Q: What does DFT-PBEsol give for MgCu₂Zn [Fm3̄m, cubic] (on the lattice of MgAg2Zn)?
A: The elastic constant C44 is 13.31 GPa and the aggregate compressional wave velocity VP is 2.991 km s⁻¹.

Q: What does DFT-PBEsol give for TaZnGe₂ [P4/nmm, tetragonal]?
A: The E_f is -0.06 eV per atom.

Task: estimate the M06-2X result for TiSi₂C₃ [P3m1, trigonal] (at 5 GPa).
Answer: calculated smallest direct gap 4.164 eV

Q: What does DFT-PBEsol give for Y₂RuNi [P4/mmm, tetragonal]?
A: The lowest zone-center optical phonon frequency (negative if imaginary) is 91.09 cm⁻¹, the ab-plane electron-phonon resistivity at 300 K is 15.94 μΩ-cm, the c-axis electron-phonon resistivity at 300 K is 7.300 μΩ-cm, the e-ph coupling constant is 0.120 and the electronic mean free path ℓ at 300 K is 21.21 nm.

Task: estimate the HISS result for rocksalt YN [Fm3̄m, cubic] (+1.5% biaxial strain in the (001) plane, other dimensions held).
Answer: lowest zone-center optical phonon frequency (negative if imaginary) 199.4 cm⁻¹

Q: What does SCAN+rVV10 give for MgYAu2Zn2 [P-3m1]?
A: The E_f is -0.75 eV per atom.

Q: What does SevenNet-l3i5 (machine-learned potential) give for Ag₂CdSnS₂Se₂ [Fmm2, orthorhombic]?
A: The E_f is -0.35 eV per atom.

Q: What does DFT-PBEsol give for Na₄BaP₂ [R3̄m, rhombohedral]?
A: The Debye temperature from elastic constants is 296.0 K.

Task: estimate the DFT-PBEsol result for In₂Se [P3̄m1, trigonal] (-1.5% biaxial strain in the (11-20) plane).
Answer: electronic density of states near the Fermi level (within about 0.2 eV) 0.314 states/eV per atom, mean carrier speed at the Fermi energy 9.112 10⁵ m/s, strain energy Es 2.930 meV/atom and average of the two in-plane principal stresses (tension taken as positive) -1.208 GPa

Task: estimate the PET-OMat-S (machine-learned potential) result for Ag₂HgSiS₂Se₂ [C2, monoclinic].
Answer: G_Hill 16.15 GPa, Hill-averaged Young's modulus 43.15 GPa, Poisson's ratio νH in the Hill approximation 0.336, aggregate compressional wave velocity VP 3.415 km s⁻¹, transverse acoustic velocity vT in polycrystalline form 1.697 km s⁻¹ and Debye temperature from elastic constants 194.8 K

Experiment gives AgCNS (Pnnm) a volume of 20.16 Å³/atom (diffraction).
Q: What does DFT (LDA) give for orthorhombic AgCNS [Pnnm, orthorhombic]?
A: The volume per atom is 18.3 Å³ per atom.

Task: estimate the DFT (LDA) result for In3Ir2Ag [P4/mmm].
Answer: lowest zone-center optical phonon frequency (negative if imaginary) 46.71 cm⁻¹

Task: estimate the DFT-HSE06 result for MgBi₄O₈ [P1̄, triclinic] (+2% biaxial strain in the (001) plane).
Answer: unit cell dimension a 6.398 Å, unit-cell parameter b 6.372 Å, c lattice constant 6.443 Å, mass per unit volume 8.058 g/cm3, mean NN distance 2.148 Å and shortest O–neighbor distance in the first coordination shell 2.089 Å

Q: What does WC give for Zr₂TiSn [P4/mmm, tetragonal] (remark: doubtful: it includes the strain energy of another functional's geometry)?
A: The excess enthalpy over a mechanical mixture of Pm3̄m Ti₃Sn and Pm3̄m Zr₃Sn is 16.51 meV/atom.

Task: estimate the r2SCAN+D3(BJ)-ATM result for Y₃IrZn₂ [P4/mmm, tetragonal].
Answer: volume per atom 21.4 Å³ per atom

Q: What does DFT-PBEsol give for Y₂InAl [Amm2, orthorhombic]?
A: The lowest zone-center optical phonon frequency (negative if imaginary) is 92.23 cm⁻¹, the e-ph coupling constant is 0.388 and the electronic mean free path ℓ at 300 K is 3.648 nm.